formula & symmetry & case & method & result & measured \\
\hline
PtVMoS6 & Cm & - & r2SCAN+rVV10 & lattice constant a 12.36 Å; lattice constant b 3.323 Å; lattice constant c 8.057 Å; density 5.540 g/cm³; mean distance to the nearest neighbour 2.355 Å; β of the conventional cell 104.5 ° & - \\
Ruddlesden-Popper distrontium titanate & - & - & PBEsol & lattice constant a 3.876 Å; lattice constant c 12.52 Å; density 5.069 g/cm³; mean distance to the nearest neighbour 2.100 Å; shortest distance from Sr to its first shell of neighbours 2.459 Å; longest distance from Sr to its first shell of neighbours 2.746 Å & a = 3.89, c = 12.609 Å (tetragonal Ruddlesden-Popper n=1, ceramic, powder XRD), density 4.7 g/cm³ \\
GaAl3As2P2 & Pm & -3% uniaxial strain along [010] & r²SCAN & lattice constant a 5.635 Å; lattice constant b 3.823 Å; lattice constant c 7.887 Å; density 3.543 g/cm³; mean distance to the nearest neighbour 2.377 Å; shortest distance from Al to its first shell of neighbours 2.361 Å & - \\
C2H6N10O2 & P-1 & +2% biaxial strain in the (001) plane & HSE06+D3 & lattice constant a 4.806 Å; lattice constant b 6.144 Å; lattice constant c 6.760 Å; density 1.799 g/cm³; mean distance to the nearest neighbour 1.208 Å; shortest distance from O to its first shell of neighbours 1.303 Å & C2H6N10O2 (P-1): a = 4.75, b = 5.893, c = 6.704 Å (single crystal, 153.15 K, single-crystal X-ray diffraction, on the paper's own axes) \\